Ag2HCl (R-3m) by SevenNet-l3i5 (machine-learned potential) (remark: without LO-TO splitting) → highest zone-center phonon frequency 182 cm⁻¹
rhombohedral Y$_2$O$_3$ (yttrium sesquioxide) (R3m) by optB88-vdW → volume 15.3 Å³ per atom [lab value: Y2O3 (Ia-3): volume = 14.81 Å³/atom (diffraction)]
hexagonal GaInSe$_3$ (P6$_3$/mmc) by MACE-MPA-0 (machine-learned potential) → formation energy -0.41 eV per atom
Ga2PSb (P4/mmm) by MS2 → density of states within about 0.2 eV of the Fermi level 0.528 states/eV per atom, mean Fermi velocity 8.130 10⁵ m/s